With r2SCAN meta-GGA, we obtain for a substitutional Mn impurity at the Fe site (MnFe) in cubic perovskite FeSrO3 (substituted fraction x = 1/8) a density of states within about 0.4 eV of the Fermi level of 0.138 states/eV per atom, a spin polarisation near the Fermi level of 22.71 %, a net spin moment of the cell of 30.72 μB and a largest spin moment on one atom of 3.419 μB.
Calculations on a substitutional C impurity at the B site (C_{B}) in W2VB2 [#127] (substituted fraction x = 1/12) with HSE06 hybrid DFT yield a density of states within about 0.4 eV of the Fermi level of 0.334 states/eV per atom.
Calculations on Co2MnSe6 [#12] with r2SCAN+rVV10 yield a bulk modulus of 52 GPa.
Calculations on a (010) slab of CsAsH2 [#8] (slab thickness = 5.9 Å) with WC (remark: doubtful: it includes the strain energy of another functional's geometry) yield a surface energy of 0.1 J/m2.
Calculations on a neutral Pt vacancy (VPt) (11-fold site) in Pt5ScSi [#123] (28-atom cell, chemical potentials of the pure elements) with TM (remark: doubtful: it includes the strain energy of another functional's geometry) yield a formation energy of 2.4 eV.
Calculations on ordered Hf1.5Zr2.5C2SO [#6] with OFR2 yield a theoretical band gap of 0.0 eV.
With PET-MAD-S 1.6 (machine-learned potential), we obtain for delta′-Ti2N a volume of 13 Å³/atom. In experiments on it, the volume is 12.58 Å³/atom (diffraction).
With MACE-MPA-0 (machine-learned potential), we obtain for Zn2SrRb2SeS3 [#8] a volume of 28 Å³/atom.
With r2SCAN meta-GGA, we obtain for Ba substituting for La in La3Fe5O12 [Ia-3d] (1 in 12) a lattice constant a of 12.81 Å, a mean distance from the doped site to its 8 nearest neighbours of 2.672 Å and a change in volume per atom of 0.413 %.
With GAM, we obtain for a neutral V vacancy (site 1 of 4) in TiTa3V8 [P3m1] (36-atom cell, from the pure elements) (remark: doubtful: it includes the strain energy of another functional's geometry) a formation energy of 3.1 eV.
With r2SCAN+SOC, we obtain for P substituting for S (next to 3 Sn) in WSn3S4Se4 [R3m] (1 in 8) (remark: doubtful: the average over energy may be far from the value at the Fermi level itself, and can even change the other way) a density of states within about 0.4 eV of the Fermi level of 0.413 states/eV per atom.
Calculations on a (10-10) slab of NiCo5 [#189] (slab thickness = 14.8 Å) with DFT-LDA (remark: doubtful: it includes the strain energy of another functional's geometry) yield a surface energy of 3.3 J/m2.
With r2SCAN+SOC, we obtain for a substitutional Zr impurity at the Ti site (ZrTi) (site 2 of 2) in Al5MoTi2 [#123] (substituted fraction x = 1/8) a density of states within about 0.4 eV of the Fermi level of 0.615 states/eV per atom.
Calculations on SnIrBaGe [#129] with DFT (PBEsol) yield a formation energy of -0.5 eV/atom.
Calculations on Ti2Pt2GaSb [I-42d] with LAK (remark: doubtful) yield an electron effective mass of 0.66 m_e.
With r2SCAN meta-GGA, we obtain for the (100) surface of TaMnPt2 [I4/mmm] (7.7 Å film) a magnetic moment of 0.9 μB/atom.